[r²SCAN+U] NaFeGe2O6 pyroxene: largest atom-resolved magnetic moment = 3.98 μ_B, Js = 0.00 T, E(lowest non-FM order) − E(FM) = -18 meV per magnetic atom; vs experimental value: ordered moment = 4.09 μB (single crystal, for Fe, single-crystal neutron diffraction)
[r²SCAN+rVV10] NaCl-type RbI: theoretical density = 3.62 g/cm^3, energy above the lowest-energy combination of other phases = -283 meV/atom, energy of cohesion = 2.85 eV per atom; vs experimental value: density = 3.55 g/cm³ (NaCl type), cohesive energy = 2.7 eV per atom
[r2SCAN meta-GGA] FeCoP (Pnma, orthorhombic): theoretical density = 7.50 g/cm^3, energy above the lowest-energy combination of other phases = -30 meV/atom, energy of cohesion = 4.69 eV per atom, density of states at the Fermi level = 0.25 per eV per atom
[DFT-LDA] ZrPt (Cmcm): theoretical density = 12.98 g/cm^3, density of states at the Fermi level = 0.39 per eV per atom
[r2SCAN meta-GGA] BaHg2Sb2 (P-3m1, trigonal): formation energy = -0.51 eV per atom
[GGA-PBE] CoNiSi (P-62m, hexagonal): K0 = 213 GPa
[GGA-PBE] NaNbB4 (Cmmm, orthorhombic): magnetization M = 0.00 μ_B/atom
[r²SCAN+rVV10] Mg2SiSe4 (I-4, tetragonal): formation energy = -1.01 eV per atom
[r2SCAN meta-GGA] Nb3O6N (Imm2): formation energy = -2.55 eV per atom
[r²SCAN+U] Ca2CrOsO6 (P21/c): theoretical density = 6.23 g/cm^3, energy above the lowest-energy combination of other phases = -31 meV/atom
[PBEsol+DMFT at 600 K] KCo2O4 (C2/m, monoclinic), double counting: following, kelvin: 600: proportion of states on the magnetic ions at the poorer edge of the DMFT band gap, defined as 0 if the gap is absent or set by a broad band = 0.0 %
[r²SCAN+rVV10] CsI2Br (Pnma, orthorhombic): magnetization M = 0.00 μ_B/atom
[r2SCAN meta-GGA] Li2MgO2 (Fdd2, orthorhombic): formation energy = -2.26 eV per atom
[r2SCAN meta-GGA] WReB8 (Pmmm): theoretical density = 8.98 g/cm^3, energy above the lowest-energy combination of other phases = 150 meV/atom, energy of cohesion = 6.62 eV per atom, density of states at the Fermi level = 0.14 per eV per atom
[r²SCAN+U] CsMnNbO4 (I-4, tetragonal): formation energy = -2.51 eV per atom
[r²SCAN+D3] ZrSeS (Pnma): magnetization M = 0.00 μ_B/atom